Within r2SCAN+U, Co10AsO16 (P2/m) is found to have a computed electronic band gap of 0.0 eV.

Within DFT-r2SCAN, Mg2VB6 (P6/mmm) is found to have a ρ of 3.47 g/cm³, a cohesive energy of 5.39 eV atom⁻¹ and a total density of states (TDOS) at E_F of 0.24 per eV per atom.

LiBeN (P-6m2) was studied in DFT-HSE06, where its computed E_g (direct) equals 2.83 eV.

SrCoGe2O6 (R-3) was studied in r2SCAN+U (remark: the magnetic order is undecided), where its magnetic moment equals 0.3 μ_B/atom.

When MnO (Fm-3m) is measured, the formation enthalpy is -385.2 kJ/mol (powder, tabulated thermochemical value). Within DFT-PBE, MnO (I-4m2) is found to have a heat of formation of -1.4 eV atom⁻¹.

Within DFT-r2SCAN, NaSi (P-43n) is found to have a high-frequency dielectric constant of 7.92, a lowest zone-centre optical mode frequency of 46 cm⁻¹ and a maximum phonon frequency ω_max at Γ (with NAC) of 502 cm⁻¹.

When RbLuSe2 (R-3m) is measured, the volume is 29.06 Å³/atom (153 K, diffraction). Within r2SCAN+rVV10, RbLuSe2 (P6_3/mmc) is found to have a cell volume per atom of 29 Å³/atom.

KPtAu (Cmcm) was studied in DFT-r2SCAN, where its cell volume per atom equals 21 Å³/atom.

CsRbS3 (Cmc2_1) was studied in r2SCAN+rVV10, where its cell volume per atom equals 31 Å³/atom.

Within r2SCAN linear response, Monte Carlo, K2NiPdF6 (P4/mmm) is found to have a Néel point calculated by the linear-response method of 590 K.

Sr(OH)Cl·2H2O (Cm) was studied in r2SCAN+rVV10, where its cell volume per atom equals 12 Å³/atom.

Within DFT-r2SCAN, CsLiSO4 (Pna2_1) is found to have a r2SCAN-calculated ε_inf of 2.32.

Within DFT-r2SCAN, Ra2Cu3O4Br2 (I4/mmm) is found to have a computed electronic band gap of 0.0 eV.

Within r2SCAN+rVV10, Rb2Mn3Se4 (Ibam) is found to have a cell volume per atom of 27 Å³/atom.

CsMnAuSe2 (Cmme) was studied in r2SCAN+rVV10, where its ρ equals 6.44 g/cm³, its energy relative to competing phases equals -20 meV per atom and its cohesive energy equals 3.64 eV atom⁻¹.

Within DFT-r2SCAN, MnFeGaS4 (I-4) is found to have a ρ of 3.43 g/cm³, an energy relative to competing phases of 23 meV per atom and a cohesive energy of 4.01 eV atom⁻¹.

Within r2SCAN+U fit to orders, TlMnPO4 (P6_3) (transition: Néel) is found to have a Curie–Weiss temperature Θ_CW from exchange parameters fitted to magnetic orderings of -15 K.

Within r2SCAN+rVV10, Cs2MoI6 (Amm2) is found to have a cell volume per atom of 42 Å³/atom.

MnGe2 (I4/mcm) was studied in DFT-r2SCAN, where its heat of formation equals 0.1 eV atom⁻¹.

Cr2(SO4)3 (R-3) was studied in DFT-r2SCAN, where its computed E_g (direct) equals 2.95 eV.

BaIn2As2 (P2_1/m) was studied in DFT-r2SCAN, where its computed electronic band gap equals 0.4 eV.

chalcopyrite CuGaTe2 was studied in DFT-PBE, where its magnetic moment equals 0.0 μ_B/atom.

Within DFT-r2SCAN, Pd2PtCu (Cmmm) is found to have a heat of formation of -0.1 eV atom⁻¹.

Within HSEsol, Cs2NaTlF6 (Fm-3m) is found to have a computed electronic band gap of 5.8 eV.

Within G0W0 with the Bethe-Salpeter equation (from r2SCAN), CsPH2 (P2_1) is found to have an energy of the lowest-lying direct excitonic state at the G₀W₀+BSE level of 3.52 eV and a computed excitonic binding energy entering the optical bandgap of 0.68 eV.

Within r2SCAN+rVV10, ZrIBr2 (Pmmn) is found to have a heat of formation of -1.4 eV atom⁻¹.

CsBePO4 (F-43m) was studied in DFT-HSE06, where its computed electronic band gap equals 7.4 eV.

Li3PS4 (P6_3mc) was studied in r2SCAN+rVV10, where its heat of formation equals -1.1 eV atom⁻¹.

Within DFT-PBE, TiV2Mn (F-43m) is found to have a heat of formation of -0.1 eV atom⁻¹.

Within r2SCAN+rVV10, ordered Cs3Sb0.5As0.5 (R-3m) is found to have a heat of formation of -0.5 eV atom⁻¹.

Within PBEsol, harmonic, RbAu3Se2 (P-3m1) (element: Rb) is found to have a PBEsol rms displacement of Rb along one axis at 298 K of 0.224 Å.

Within DFT-r2SCAN, Cs2Ba2U2O9 (C2) (no spin) is found to have a heat of formation of -3.1 eV atom⁻¹.